Calculated properties

We ran hybrid DFT (HSE06) on ZrIrIn5 (P4/mmm, #123) and found that its electronic density of states near the Fermi level (within about 0.2 eV) is 0.353 states/eV per atom.
When Ga4Al4NAs7 (R3m, #160) is calculated with PET-OMat-S (machine-learned potential) (remark: without LO-TO splitting), the highest optical phonon frequency at Γ is 676 cm⁻¹.
When ordered AlAs0.5Sb0.5 (I-42d, #122) is calculated with DFT (PBEsol), the incompressibility is 62 GPa.
We ran DFT-LDA on NaBeAs (P-6m2, #187) and found that its average volume per atom is 18 A^3/atom. Experimentally, NaBeAs (P63/mmc) has a volume of 18.85 Å³/atom (diffraction).
We ran DFT (r2SCAN) on Ca2Ru (Fm-3m, #225) and found that its average volume per atom is 27 A^3/atom.
We ran hybrid DFT (HSE06) on Ti2Sn (P-62m, #189) and found that its theoretical band gap E_g is 0.0 eV.
We ran rMGGAC on LiAgZnIn (F-43m, #216) and found that its electronic density of states near the Fermi level (within about 0.2 eV) is 0.235 states/eV per atom and its average Fermi velocity is 12.93 10⁵ m/s.
We ran r²SCAN+rVV10 on Co3AlNi2 (P3m1, #156) and found that its electronic density of states near the Fermi level (within about 0.2 eV) is 0.784 states/eV per atom, its spin polarization near the Fermi level is -58.63 % and its largest on-site spin moment is 1.959 μB.
We ran DFT (PBEsol) on Ag2GeSiSe4 (Fmm2, #42) and found that its lowest ω_opt(Γ) (< 0 if imaginary) is 31.44 cm⁻¹.
We ran DD-r²SCANH on Mo4TeSSe6 (Cm, #8) and found that its theoretical band gap E_g is 1.1 eV.
We ran DFT (PBEsol) on EuPd2Pt2Ag (Imm2) and found that its incompressibility is 154 GPa.
When GaAl3As2P2 (P3m1, #156) is calculated with hybrid DFT (HSE06) (remark: without LO-TO splitting), the highest optical phonon frequency at Γ is 448 cm⁻¹.
When CaNi3 (R-3m) is calculated with hybrid DFT (HSE06), the average Fermi velocity is 4.664 10⁵ m/s.
We ran DFT (r2SCAN) on MnFe2Co (I4/mmm, #139) (remark: doubtful: it relaxed to a cell whose proportions differ from the given one's by over 8%) and found that its ΔE_f is 0.1 eV atom⁻¹.
We ran HSEsol on Li2HgTe2 (I4/mmm, #139) and found that its theoretical E_g (direct) is 1.129 eV and its median ħω of optical transitions is 4.896 eV.
When NaZnSeH (R-3m, #166) (+1.5% equibiaxial strain in (11-20), other strain components zero) is calculated with M06-SX, the theoretical E_g (direct) is 3.573 eV.